monoclinic SnSi7Ge8 (Cm, No. 8), biaxially strained by -2.4% in the (100) plane by GGA-PBE -> a-axis length 13.40 Å, unit cell dimension b 3.913 Å, lattice constant c 13.57 Å, density 4.243 g/cm^3, average nearest-neighbor distance 2.400 Å, minimum distance from Ge to its nearest neighbors 2.358 Å
cubic ScN (Fm-3m, No. 225), ε_[111] = -1%, uniaxial by DFT-LDA -> a-axis length 4.419 Å, density 4.538 g/cm^3, average nearest-neighbor distance 2.210 Å, minimum distance from N to its nearest neighbors 2.210 Å, longest N bond length in the first coordination shell 2.210 Å, strain averaged over the two transverse directions 0.198 %; vs experimental value: unstrained ScN (B1, Fm-3m): density = 4.21 g/cm³; unstrained ScN (Fm-3m): a = 4.44 Å (diffraction)
tetragonal CdZnS2 (P-4m2, No. 115) by GGA-PBEsol -> a-axis length 3.932 Å, lattice constant c 5.657 Å, density 4.592 g/cm^3, average nearest-neighbor distance 2.382 Å, minimum distance from Zn to its nearest neighbors 2.340 Å, longest Zn bond length in the first coordination shell 2.340 Å
triclinic InGaSb2 (P1, No. 1), Cm-type order, 58% pairs of dissimilar atoms by GGA-PBEsol -> a-axis length 4.456 Å, unit cell dimension b 7.724 Å, lattice constant c 7.768 Å, density 5.636 g/cm^3, average nearest-neighbor distance 2.693 Å
HCl (I4mm) by r2SCAN+D3(BJ) (remark: doubtful) -> a-axis length 3.844 Å, lattice constant c 5.178 Å
orthorhombic Cd4S2SeTe (Pmm2, No. 25), at 4.5 gigapascals by rev-vdW-DF2 -> a-axis length 3.778 Å, unit cell dimension b 3.916 Å, lattice constant c 12.05 Å, density 6.706 g/cm^3, average nearest-neighbor distance 2.671 Å, minimum distance from Se to its nearest neighbors 2.742 Å
tetragonal ZrWN2 (P4/mmm, No. 123), at 1.5 gigapascals by GGA-PBEsol -> a-axis length 3.118 Å, lattice constant c 4.407 Å, density 11.75 g/cm^3, average nearest-neighbor distance 2.203 Å, minimum distance from W to its nearest neighbors 2.203 Å, longest W bond length in the first coordination shell 2.204 Å
Au2Cu3NiSn2 (Pm) by GGA-PBE -> a-axis length 5.651 Å, unit cell dimension b 4.432 Å, lattice constant c 5.686 Å, density 11.41 g/cm^3, average nearest-neighbor distance 2.686 Å, β (conventional cell) 115.9 deg
rhombohedral Si5C4Sn (R3m, No. 160), at 1.5 gigapascals by rev-vdW-DF2 -> a-axis length 3.072 Å, lattice constant c 48.43 Å, density 3.867 g/cm^3, average nearest-neighbor distance 1.912 Å, minimum distance from Sn to its nearest neighbors 2.264 Å, longest Sn bond length in the first coordination shell 2.264 Å
monoclinic Si5GeN8 (Pm, No. 6), biaxially strained by +1.5% in the (001) plane by GGA-PBE -> a-axis length 7.834 Å, unit cell dimension b 2.999 Å, lattice constant c 7.708 Å, density 3.458 g/cm^3, average nearest-neighbor distance 1.756 Å, minimum distance from Si to its nearest neighbors 1.726 Å
alpha-quartz SiO2 (P3_221, No. 154) by GGA-PBEsol -> a-axis length 4.958 Å, lattice constant c 5.453 Å, density 2.578 g/cm^3, average nearest-neighbor distance 1.621 Å, minimum distance from O to its nearest neighbors 1.621 Å, longest O bond length in the first coordination shell 1.625 Å; vs experimental value: a = 4.913, c = 5.405 Å (diffraction), density = 2.65 g/cm³ (β-quartz (low-temperature, trigonal), 298 K)
trigonal Sr3ZrTiRuO9 (P3m1, No. 156), ε_[0001] = -0.8%, uniaxial by GGA-PBEsol -> a-axis length 5.624 Å, lattice constant c 6.835 Å, density 5.739 g/cm^3, average nearest-neighbor distance 2.116 Å, minimum distance from Ru to its nearest neighbors 1.945 Å, longest Ru bond length in the first coordination shell 1.968 Å
hexagonal GaP by GGA-PBE -> a-axis length 3.880 Å, lattice constant c 6.394 Å, density 4.012 g/cm^3, average nearest-neighbor distance 2.381 Å, minimum distance from P to its nearest neighbors 2.381 Å, longest P bond length in the first coordination shell 2.392 Å; vs experimental value: GaP (P63mc): a = 3.842, c = 6.335 Å (nanostructure, synchrotron X-ray diffraction); GaP (zincblende, F-43m): density = 4.13 g/cm³ (300 K)
tetragonal Pb3HfNb2O9 (P4/mmm, No. 123), at 10 gigapascals by GGA-PBE -> a-axis length 4.034 Å, lattice constant c 12.13 Å, density 9.508 g/cm^3, average nearest-neighbor distance 2.177 Å, average distance from the Nb site to its 6 nearest neighbors 2.013 Å
monoclinic CrPtTe4 (P2/m, No. 10), at 2 gigapascals by rev-vdW-DF2 -> a-axis length 5.472 Å, unit cell dimension b 3.960 Å, lattice constant c 6.805 Å, density 8.530 g/cm^3, average nearest-neighbor distance 2.683 Å, minimum distance from Cr to its nearest neighbors 2.675 Å
tetragonal ZnCd2F2Br4 (I4/mmm, No. 139) by r²SCAN -> a-axis length 7.943 Å, lattice constant c 8.519 Å, density 4.003 g/cm^3, average nearest-neighbor distance 2.335 Å
tetragonal TiCu (P4/nmm, No. 129), biaxially strained by -1.5% in the (001) plane by DFT-LDA -> a-axis length 2.997 Å, lattice constant c 5.888 Å, density 6.996 g/cm^3, average nearest-neighbor distance 2.522 Å, minimum distance from Cu to its nearest neighbors 2.472 Å, longest Cu bond length in the first coordination shell 2.730 Å; vs experimental value: unstrained TiCu (amorphous): density = 6.25 g/cm³; unstrained TiCu (γ, B11, P4/nmm): a = 3.12, c = 5.9 Å
MoGeSi (I4mm), +2.4% biaxial strain in the (110) plane by GGA-PBEsol -> a-axis length 3.271 Å, lattice constant c 8.200 Å, density 7.446 g/cm^3, average nearest-neighbor distance 2.625 Å, minimum distance from Si to its nearest neighbors 2.609 Å, longest Si bond length in the first coordination shell 2.825 Å
cubic Al4MgZnO8 (F-43m, No. 216), biaxially strained by -1% in the (111) plane by GGA-PBE -> a-axis length 8.131 Å, density 4.023 g/cm^3, average nearest-neighbor distance 1.928 Å, minimum distance from Al to its nearest neighbors 1.918 Å, longest Al bond length in the first coordination shell 1.933 Å, (111) out-of-plane strain 0.513 %
orthorhombic SnGeN2 (Ima2, No. 46) by GGA-PBE -> a-axis length 5.708 Å, unit cell dimension b 7.811 Å, lattice constant c 5.154 Å, density 6.340 g/cm^3, average nearest-neighbor distance 1.975 Å, minimum distance from Ge to its nearest neighbors 1.845 Å
WN (P63mc) by r²SCAN -> a-axis length 2.903 Å, lattice constant c 6.443 Å, density 13.97 g/cm^3, average nearest-neighbor distance 1.999 Å, minimum distance from W to its nearest neighbors 1.999 Å, longest W bond length in the first coordination shell 2.075 Å; vs experimental value: WN (hexagonal, P-6m2): density = 15940 kg/m³
ZnCdW2O6 (R32), -1.5% biaxial strain in the (0001) plane by GGA-PBEsol -> a-axis length 5.451 Å, lattice constant c 12.88 Å, density 9.644 g/cm^3, average nearest-neighbor distance 2.015 Å, minimum distance from Zn to its nearest neighbors 2.027 Å, longest Zn bond length in the first coordination shell 2.027 Å
Zr2InSe3 (P-3m1) by GGA-PBE -> a-axis length 3.852 Å, lattice constant c 11.55 Å, density 5.976 g/cm^3, average nearest-neighbor distance 2.836 Å
monoclinic Ca2CrNbO6 (P2_1/m, No. 11) by PBE+U -> a-axis length 5.453 Å, unit cell dimension b 7.841 Å, lattice constant c 5.612 Å, β (conventional cell) 90.20 deg
Na2PtO6 (R-3), at 3 GPa by GGA-PBE -> a-axis length 5.974 Å, lattice constant c 9.906 Å, density 5.484 g/cm^3, average nearest-neighbor distance 1.726 Å, minimum distance from Pt to its nearest neighbors 2.022 Å, longest Pt bond length in the first coordination shell 2.022 Å
monoclinic HfZrO4 (P2_1/m, No. 11) by GGA-PBEsol -> a-axis length 6.267 Å, unit cell dimension b 3.571 Å, lattice constant c 6.269 Å, density 8.440 g/cm^3, average nearest-neighbor distance 2.065 Å, β (conventional cell) 110.6 deg
tetragonal Ca4ZnO5 (I4/mmm, No. 139) by GGA-PBE -> a-axis length 3.384 Å, lattice constant c 23.49 Å, density 3.774 g/cm^3, average nearest-neighbor distance 2.274 Å, minimum distance from O to its nearest neighbors 2.182 Å, longest O bond length in the first coordination shell 2.473 Å
HfTaSe2Te2, ultrathin sheet, +2% uniaxial strain along the shortest lattice vector by GGA-PBEsol -> a-axis length 3.725 Å, unit cell dimension b 6.311 Å, average nearest-neighbor distance 2.671 Å, thickness excluding van der Waals radii 3.419 Å, minimum distance from Se to its nearest neighbors 2.595 Å, longest Se bond length in the first coordination shell 2.634 Å
rhombohedral Ga5AlAs6 (R3, No. 146), biaxially strained by +1.2% in the (0001) plane by GGA-PBE -> a-axis length 7.121 Å, lattice constant c 19.99 Å, density 4.684 g/cm^3, average nearest-neighbor distance 2.505 Å, minimum distance from Al to its nearest neighbors 2.498 Å, longest Al bond length in the first coordination shell 2.501 Å
orthorhombic CoNiGeSi (Pmc2_1, No. 26), biaxially strained by -0.75% in the (100) plane by GGA-PBE -> a-axis length 3.306 Å, unit cell dimension b 5.862 Å, lattice constant c 5.245 Å, density 7.135 g/cm^3, average nearest-neighbor distance 2.304 Å, minimum distance from Si to its nearest neighbors 2.289 Å
monoclinic Ge5Si3 (Cm, No. 8), biaxially strained by +2% in the (001) plane by r²SCAN -> a-axis length 14.95 Å, unit cell dimension b 4.007 Å, lattice constant c 6.783 Å, density 4.166 g/cm^3, average nearest-neighbor distance 2.409 Å, minimum distance from Si to its nearest neighbors 2.400 Å
tetragonal PtNi3Ge2Si2 (P4mm, No. 99), biaxially strained by -2% in the (001) plane by GGA-PBE -> a-axis length 3.243 Å, lattice constant c 9.952 Å, density 9.084 g/cm^3, average nearest-neighbor distance 2.389 Å, longest Pt bond length in the first coordination shell 2.847 Å, (001) out-of-plane strain 1.659 %